C13H4F5N (P-1): theory against experiment

### Volume
| source | value | notes |
|---|---|---|
| experiment | 11.20 Å³/atom | 296 K, diffraction |
| r2SCAN+rVV10 | 10.4 Å³/atom | calculated |